Computed values

8H-SiC [P63mc], -1.5% uniaxial strain along [1-100]
functional: mTASK
theoretical lowest direct bandgap: 3.636 eV
expt.: unstrained SiC (3C, F-43m): smallest direct gap = 5.8 eV (X5v-X1c critical point transition, assigned with band calculation, reflectivity)

In$_{3}$Al$_{3}$Sb$_{5}$As [P3m1]
functional: HSE06
theoretical lowest direct bandgap: 0.456 eV

Rb$_{2}$Sn$_{2}$PSb [P3m1]
functional: r²SCAN
theoretical lowest direct bandgap: 0.515 eV

ZnTe [P6$_{3}$mc], at a pressure of 2 GPa
functional: GW (G₀W₀@r²SCAN)
theoretical lowest direct bandgap: 2.630 eV
expt.: ZnTe (F-43m) at ambient pressure: band gap = 2.3 eV (300 K)

Be$_{4}$CdTe$_{5}$ [I$\bar{4}$m2]
functional: r²SCAN
theoretical lowest direct bandgap: 2.170 eV

WMo3S8 [P-6m2], +3.38% shear strain between [1-100] and [0001]
functional: r²SCAN+D3(BJ)
theoretical lowest direct bandgap: 1.601 eV

ilmenite-type LiNbO3 [R-3], +1.5% shear strain between [1-100] and [11-20]
functional: SCAN
theoretical lowest direct bandgap: 4.387 eV
expt.: unstrained LiNbO3 (R3c): smallest direct gap = 3.8 eV (single crystal, optical absorption)

PbMg$_{5}$Se$_{6}$ [C2/m]
functional: HSE06
theoretical lowest direct bandgap: 3.191 eV
hole effective mass (harmonic mean over directions): 0.597 m_e

MgZn4O5 [R3m]
functional: r²SCANh
theoretical lowest direct bandgap: 2.349 eV
expt.: Zn0.8Mg0.2O (alloy, Fm-3m): smallest direct gap = 4.73 eV (film, abstract says band gap)

K4IClBr2 [I-4], +1.5% biaxial strain in the (001) plane
functional: HSE06
theoretical lowest direct bandgap: 4.982 eV

CdSiP2 [I-42d]
functional: DD-PBE0
theoretical lowest direct bandgap: 1.903 eV
expt.: smallest direct gap = 2.71 eV (chalcopyrite, 90 K, thermoreflectance)

LiNbF$_{6}$ [C2/m]
functional: DD-PBE0+SOC
theoretical lowest direct bandgap: 10.82 eV

Pb3SnSTe3 [R3m], -1% uniaxial strain along [0001]
functional: AM05
theoretical lowest direct bandgap: 0.377 eV

rhombohedral CdSnO$_{3}$
functional: GW (G₀W₀@PBE)
theoretical lowest direct bandgap: 2.416 eV
expt.: band gap = 3.07 eV (ilmenite)

Ca$_{4}$N$_{2}$HCl [R$\bar{3}$m]
functional: GGA-PBEsol
theoretical lowest direct bandgap: 2.171 eV

Nb2Fe3Sn2 [R3m]
functional: HSE06
theoretical lowest direct bandgap: 1.425 eV
hole effective mass (harmonic mean over directions): 1.495 m_e